compound, space group, system, experimental value, functional, remark, result
AgBi, Cmcm, -, -, MACE-MPA-0 (machine-learned potential), doubtful: it relaxed to a cell whose proportions differ from the given one's by over 8%, volume per atom 24.9 A^3/atom
Hf2O8SiSn, Cmm2, -, -, r²SCAN, -, volume per atom 11.1 A^3/atom
CuInTe2, I-42d, -2.25% uniaxial strain along [001], "unstrained CuInTe2 (chalcopyrite, I-42d): band gap = 0.98 eV", r²SCAN0, -, computed energy gap 1.84 eV
C26H16O2, P21/c, at 1 GPa, -, SCAN0, -, computed minimum direct band gap 3.251 eV
Pt4In3Ge (platinum indium germanide), I4/mmm, -, -, r²SCAN, -, density of states within about 0.2 eV of the Fermi energy 0.352 states/eV per atom
tellurium disulfide, P212121, -, -, r²SCAN50, -, computed energy gap 3.82 eV
As3N3Nb4Ta2, Cm, -, -, PET-OMAD-S (machine-learned potential), without LO-TO splitting, highest optical phonon frequency at Γ 493 1/cm
TiMo3Se6Te2, Imm2, "+2.25% biaxial strain in the (010) plane, other dimensions held", -, rev-vdW-DF2, -, density of states within about 0.4 eV of the Fermi energy 0.452 states/eV per atom; energy relative to the unstrained structure 11.18 meV atom⁻¹; mean in-plane normal stress in the tension-positive convention 3.659 GPa
In2O4Sr3Te2, R-3m, at 3 GPa, -, r²SCAN+D3(BJ), doubtful: it relaxed to a cell whose proportions differ from the given one's by over 8%, density of states within about 0.4 eV of the Fermi energy 0.222 states/eV per atom
Li2HgBr4, Ama2, -, -, PET-OMAD-S (machine-learned potential), -, ΔEf -1.16 eV per atom
2H β-CCuNS, -, -2.4% uniaxial strain along [1-100], unstrained CCuNS (P63mc): band gap = 3.6 eV, GW (G0W0@PBE), -, computed energy gap 3.12 eV
CdSnCl6, R-3, -, -, MS0, -, onset of the high-absorption region (α ≥ 10/μm) 3.405 eV; reflectance (589 nm) 11.93 %; refractive index at a wavelength of 589 nm 2.055; k (589 nm) 0.000; refractive index at a wavelength of 193 nm 2.246; k (193 nm) 0.873